Zr2Ga (I4/mcm) (on the r2SCAN structure) was studied in RPA (remark: from hcp Zr), where its ΔEf equals -0.51 eV/atom. In the lab, it shows a formation enthalpy of -160 kJ/mol, or -0.553 eV per atom (give or take 0.022, by direct synthesis calorimetry).

orthorhombic calcium dichloride (Pnnm) was studied in r2SCAN+D4, where its volume per atom equals 27.6 Å^3/atom. Experimentally, CaCl2 (Pnnm) has a volume of 28.09 Å³/atom (diffraction).

Within RPBE, thallous telluride (C2/c) (remark: it relaxed far from the starting structure) is found to have an a of 16.923 Å, a unit-cell parameter b of 9.483 Å, a cell length c of 34.314 Å and an angle β between lattice vectors a and c of 95.03 °.

Ba1 Nd2 O5 Zn1 (I4/mcm) was studied in PBE+D3 (remark: 4f levels left out), where its calculated bandgap equals 3.05 eV.

hexagonal close-packed zinc metal was studied in BLYP (remark: it relaxed far from the starting structure), where its volume per atom equals 18.1 Å^3/atom. Experiment gives it a volume of 15.21 Å³/atom (diffraction).

cobalt monophosphide (Pnma) was studied in optB86b-vdW, where its net magnetic moment μ equals 0.00 Bohr magnetons per atom.

Within AM05, rock-salt SrTe (Fm-3m) is found to have an a of 6.644 Å. Experiment gives it a = 6.659 Å (rock-salt (B1)).

Within r2SCAN+rVV10, pyrite-type rhodium diselenide is found to have a cohesive energy of 4.22 eV/atom.

cubic Laves phase LuFe₂ was studied in vdW-DF3-opt2, where its net magnetic moment μ equals 0.95 Bohr magnetons per atom. When LuFe2 (Fd-3m) is measured, the saturation moment per atom is 0.99 μB (4.2 K, saturation magnetization).

dinickel silicide (Pnma) was studied in AM05, where its a equals 4.890 Å, its unit-cell parameter b equals 3.702 Å and its cell length c equals 6.996 Å. Experimentally, it has a = 7.061, b = 4.992, c = 3.741 Å (orthorhombic Co2Si-type, 300 K, Pbnm setting, powder x-ray diffraction, on the paper's own axes).

Within rev-vdW-DF2, potassium hexaboride (Pm-3m) is found to have a ΔEf of -0.05 eV/atom.

Within vdW-DF-cx, L12 Zr₃Al is found to have a Zr spin moment of 0.00 Bohr magnetons.

Within HSE, CaC2-type barium dioxide is found to have a high-frequency relative permittivity of 3.21.

Within GGA-PBEsol, perovskite potassium trifluoromagnesate (Pm-3m) is found to have a bulk modulus K of 72 GPa. Experimentally, it has a bulk modulus of 75.6 GPa (298 K, ultrasonic pulse superposition).

YNiGe3 (Cmmm) was studied in PBE+D3, where its speed of sound for longitudinal waves equals 5.28 km/s, its speed of sound (shear) equals 3.09 km/s and its Debye temp. equals 391 K. As measured, it has a Debye temperature of 236 K (from the heat capacity, on a single crystal).

Within DD-r2SCANH with spin-orbit coupling, potassium red bronze (KMo₃O₉) (on the r2SCAN structure) is found to have a calculated min. direct gap of 1.26 eV.

Within HSE, Cs2 Ge3 Te8 Zn1 (P2₁2₁2₁) is found to have an a of 8.268 Å, a unit-cell parameter b of 14.097 Å and a cell length c of 18.997 Å. When Cs2 Ge3 Te8 Zn1 (P212121) is measured, a = 8.134, b = 13.114, c = 18.826 Å (293 K, diffraction, on the paper's own axes).

Within OFR2, 1T-SnSe2 (P-3m1) is found to have a ΔEf of -0.40 eV/atom. When it is measured, the formation enthalpy is -124.7 kJ/mol (298 K).

Within BEEF-vdW, rock-salt CaS (Fm-3m) is found to have a ΔEf of -2.25 eV/atom. Measurements on it find a formation enthalpy of -478.3 kJ/mol, or -2.479 eV/atom (B1, 298 K).

Within HSEsol, cubic aluminium arsenide is found to have a top Γ-point phonon frequency ν_max with the long-range dipole-dipole (LO-TO) correction of 406 cm-1 and a LO phonon frequency at Γ of 406 cm-1. Experiment gives AlAs (F-43m) a zone-centre LO phonon of 404 cm⁻¹ (298 K, approximate value, Raman scattering).

Within DD-RSH-CAM with spin-orbit coupling, orthorhombic CsPbBr3 (Pnma) (on the r2SCAN+rVV10 structure) is found to have a calculated min. direct gap of 2.32 eV.

Within PBE0, Fe2MnGa (Fm-3m) is found to have a calculated bandgap of 0.00 eV.

elemental chromium (Im-3m) was studied in PBE0, where its a equals 3.048 Å. When Cr (Im-3m) is measured, a = 2.88 Å.

NbNi3 (Pmmn) was studied in AM05, where its ΔEf equals -0.33 eV/atom. Experimentally, it has a formation enthalpy of -130 kJ/mol (give or take 0.049, by calorimetry).

Within SCAN, Pb5Ge3O11 (P3) is found to have a ΔEf of -1.49 eV/atom.

D022 TiAl3 (I4/mmm) was studied in GGA-PBE, where its volume per atom equals 15.9 Å^3/atom.

Within r2SCAN0, Y-124 (Cmmm) is found to have a bulk modulus K of 123 GPa. Experiment gives it a bulk modulus of 108.4 GPa (powder, synchrotron X-ray diffraction in helium at room temperature).

Within AM05, antimony selenide iodide (Pnma) (remark: it relaxed far from the starting structure) is found to have a volume per atom of 34.8 Å^3/atom. When SbSeI (Pnma) is measured, the volume is 31.15 Å³/atom (diffraction).

Within diffusion Monte Carlo, anhydrous lithium hydroxide (P4/nmm) (on the r2SCAN+rVV10 structure) is found to have a cohesive energy of 3.95 eV/atom. Experimentally, it has a cohesive energy of 1111.1 kJ/mol (298 K).

O11 Pr2 Te4 (C2/c) was studied in PBE+D3, where its a equals 12.742 Å, its unit-cell parameter b equals 5.271 Å, its cell length c equals 16.367 Å and its angle β between lattice vectors a and c equals 106.05 °.

Within optB86b-vdW, MnP-type nickel monosilicide (Pnma) is found to have a bulk modulus K of 171 GPa. Experiment gives it a bulk modulus of 165 GPa (powder, 300 K, synchrotron X-ray diffraction in a diamond anvil cell).

Within G₀W₀@HSE06, rhombohedral diantimony tritelluride (on the r2SCAN+rVV10 structure) is found to have a calculated min. direct gap of 0.50 eV.